DFT results

Formula  Space group  Case  expt.  Theory  Remark  Result
rhombohedral TlLaSeTe (11-20)  R3m, No. 160  d_slab = 8.9 Å  -  HSE12s+SOC  -  calculated direct gap Eg,dir 2.235 eV
trigonal Pd2PtHfTe8  P3m1, No. 156  neutral tellurium vacancy (V_{Te}) (site 1 of 8), 36-atom supercell  -  r²SCAN  -  average nearest-neighbor outward relaxation at the defect site 0.028 Å; largest displacement of a host atom 0.154 Å
tetragonal InAgS2  -  scandium substitutional on silver (Sc_{Ag}), 1 of 8 replaced  -  PBEsol  doubtful  energy of substitution -1.5 eV
SC16 GaAs  Pa-3, No. 205  -  GaAs (F-43m): volume 22.59 Å³/atom (diffraction)  PET-OMat-S (machine-learned potential)  -  cell volume per atom 22 Å³ per atom
tetragonal ZnPt2LaSi  P4/nmm, No. 129  aluminum substitutional on zinc (Al_{Zn}), 12.5% Al doping  -  PBEsol  -  density of electronic states g(E) within roughly 0.4 eV on either side of the Fermi level 0.697 states/eV per atom
La2BiTe  R-3m  (11-20) surface, 4.6 Å film  -  optB88-vdW  -  work function 3.2 eV
tetragonal Ga6CoLa  P4/mmm, No. 123  indium substitutional on gallium (In_{Ga}) (next to 2 Co and 3 Ga), 1 of 24 replaced  -  r2SCAN+SOC  doubtful: it includes the strain energy of another functional's geometry  energy of substitution 0.4 eV
tetragonal Sn4SbAs2  I-42m, No. 121  -  -  PBEsol  -  density of electronic states g(E) within roughly 0.4 eV on either side of the Fermi level 0.369 states/eV per atom